Simulation summary

[PET-OMat-S (machine-learned potential)] Fe3Mn2Pd3 in Pmmm (remark: not the ground state): volume = 14.0 Å³ per atom
[HSE06+D3] germanium disulfide in P2_1/c: volume = 25.6 Å³ per atom [measured: GeS2 (I-42d): volume = 22.88 Å³/atom (diffraction)]
[r2SCAN+rVV10] CN3Nb4Ru4 in I4mm: volume = 12.0 Å³ per atom
[N12] CoH6Rb3 in Fm-3m: volume = 15.3 Å³ per atom
[MACE-MPA-0 (machine-learned potential)] Cu2Pt9Ti in P4/mmm: volume = 14.9 Å³ per atom
[rev-vdW-DF2] HfS6TaZr in P3m1: volume = 21.1 Å³ per atom
[rVV10] carbon diselenide in Pbcn, at 6 GPa: volume = 21.4 Å³ per atom
[DFT-LDA] Al2CoCu2Nb in Pmma: volume = 12.6 Å³ per atom